PdTe (space group No. 160) / phonons alone in PBEsol, at 300 K / electronic mean free path ℓ at T = 300 K 6.0 nm
ClH₅Li₂Sr₂ (space group No. 99) / r2SCAN meta-GGA / ρ_calc 2.63 g/cc / E_compound − E_competing phases 85 meV atom⁻¹ / atomisation energy per atom 2.83 eV atom⁻¹
Ca₂Pd (space group No. 189) / DFT (PBEsol) / ρ_calc 3.98 g/cc / density of states at the Fermi energy 0.48 per eV per atom
BaK₂Mo₂O₈ (space group No. 166) / r2SCAN meta-GGA / maximum phonon frequency ω_max at the Gamma point (no NAC) 919 cm⁻¹
PVZr (space group No. 139) / r2SCAN meta-GGA (remark: the magnetic order is undecided) / maximum local magnetic moment 0.61 μ_B / magnetization 0.00 T / magnitude of the spin polarisation P at the Fermi energy 0.0 % / energy by which FM order is favored over the best competing order -2 meV per magnetic atom
Cs3KLi2Ga2F12 (space group P-4m2) / HSE06 hybrid DFT / calculated bandgap energy 8.37 eV
O₄PmTa (space group No. 13) / r2SCAN meta-GGA / ΔEf -3.52 eV atom⁻¹
stibnite (S₃Sb₂) / r2SCAN meta-GGA / clamped-ion dielectric permittivity ε(∞) 10.71 [expt.: electronic permittivity = 9.5 (along c, 320 K, infrared reflectance)]
KO₂Sc (space group No. 166) / r2SCAN meta-GGA / mean longitudinal optical phonon energy ħω_LO 71 meV / clamped-ion dielectric constant ε∞ for polaron modeling 3.60 / total (electronic + ionic) dielectric constant used for polaron modeling 15.5
AlGa₂N₃ (space group No. 36) / HSE06 hybrid DFT / calculated bandgap energy 4.02 eV [expt.: AlGa2N3 (alloy, P63mc): band gap = 4.09 eV (film, photoluminescence peak)]
GeI₂La₂ (space group No. 164) / r2SCAN+rVV10 / average in-plane electron effective mass 0.31 m_e
O₄PY (space group No. 63) / r2SCAN meta-GGA / ΔEf -3.20 eV atom⁻¹
BaCuGe (space group No. 187) / anisotropic Eliashberg theory in PBEsol / superconducting critical temperature Tc (anisotropic Migdal–Eliashberg) 1.9 K
ThCuSi (space group P63/mmc) / r2SCAN+rVV10 / maximum local magnetic moment 0.14 μ_B / magnetization 0.09 T / magnitude of the spin polarisation P at the Fermi energy 52 % / energy by which FM order is favored over the best competing order 10 meV per magnetic atom
Ca₂H₆Re (space group No. 225) / r2SCAN meta-GGA / magnetization 0.00 T / magnitude of the spin polarisation P at the Fermi energy 0.0 % / energy by which FM order is favored over the best competing order -7 meV per magnetic atom
BaFGeZn (space group No. 129) / r2SCAN+rVV10 / energy width ΔE of the transparent range above the lowest plasmon resonance 0.04 eV / spectral width of the hyperbolic region 1.04 eV / CIELAB chroma 12 / lightness L* 62 / a* value 5 / yellowness (b*) -11
AgGeInS₄ (space group No. 82) / r2SCAN meta-GGA / static dielectric constant 9.2
As₂O₇Tl₄ (space group No. 164) / r2SCAN meta-GGA / ρ_calc 7.63 g/cc / E_compound − E_competing phases 16 meV atom⁻¹ / atomisation energy per atom 3.81 eV atom⁻¹
Li₂Se₂Zn (space group No. 10) / r2SCAN+rVV10 / cell volume per atom 18.8 Å³/atom
MgRhSb (space group F-43m) / r2SCAN with the coupling to phonons / γ (r2SCAN) 5.90 mJ/(mol K²)
LiZnSi (space group P-6m2) / r2SCAN meta-GGA / magnetic moment per atom 0.00 μ_B/atom
TlI5 (space group Immm) / r2SCAN+rVV10 / calculated minimum direct energy gap 0.20 eV
I₃Sb (space group No. 12) / r2SCAN+rVV10 (remark: without LO-TO splitting) / highest phonon wavenumber at q = 0 (without LO–TO splitting) 188 cm⁻¹ [expt.: I3Sb (R-3): highest zone-centre phonon = 177 cm⁻¹ (powder, Au mode, dispersed in Nujol, infrared absorption)]
Sr3Zn3Sb4 (space group I-43d) / r2SCAN+rVV10 / cell volume per atom 26.3 Å³/atom